Computed values

Ga2AlN3 (No. 156)
functional: DFT (PBEsol)
unit-cell parameter a: 3.159 Å
c lattice constant: 15.39 Å

magnesium metagermanate (No. 12), (001) surface, thickness t = 22.9 Å
functional: PBE0
theoretical bandgap: 3.8 eV
observed: bulk MgGeO3 (Pbca): optical gap 5.68 eV (polycrystal, 295 K, diffuse reflectance)